* AgIn3Ni8 (space group R3m), +1.5% (10-10) biaxial strain: DFT (r2SCAN) volume 13.5 Å³ per atom
* Cu3S4Sb (space group P-43m), -1% (110) biaxial strain: SevenNet-l3i5 (machine-learned potential) volume 21.1 Å³ per atom; vs observed: unstrained Cu3S4Sb (I-42m): volume 19.49 Å³/atom (diffraction)
* Cd4S2SeTe (space group P3m1): DFT-PBEsol volume 27.9 Å³ per atom
* C5H3BrN2O2 (space group P1), at 4 GPa: r2SCAN+D3(BJ) volume 9.9 Å³ per atom
* Al4CdIn2La (space group P4/mmm), +3% [110] uniaxial strain: DFT-PBEsol volume 22.9 Å³ per atom
* Ru2TaTi2V2Zr (space group P-4m2): DFT (r2SCAN) volume 16.0 Å³ per atom
* Fe6Si (space group R-3m), under 2.5 GPa pressure: MACE-MPA-0 (machine-learned potential) volume 11.4 Å³ per atom
* Ga2TaZn (space group P4/mmm): DFT-PBEsol volume 15.2 Å³ per atom
* F3FeH6O3 (space group R3m): DFT-PBEsol (remark: not the ground state; doubtful) volume 9.6 Å³ per atom
* Hg2S4Si (space group I-42m): SG4 volume 24.1 Å³ per atom
* Au8Rh (space group I4/mmm), +3% [001] uniaxial strain: SOGGA volume 16.4 Å³ per atom
* Co2HfGe2 (space group I4/mmm): SevenNet-l3i5 (machine-learned potential) volume 14.6 Å³ per atom
* As2BaNa4 (space group R-3m): hybrid DFT (HSE06) volume 27.0 Å³ per atom
* PtSnTe4 (space group Imma): SCAN volume 31.4 Å³ per atom
* Cu3Zr5 (space group P4/mmm), +1.5% (001) biaxial strain: MACE-MPA-0 (machine-learned potential) volume 19.2 Å³ per atom
* O3SiZn (space group Cmcm): DFT-PBEsol volume 8.4 Å³ per atom; vs observed: O3SiZn (C2/c): volume 11.05 Å³/atom (diffraction)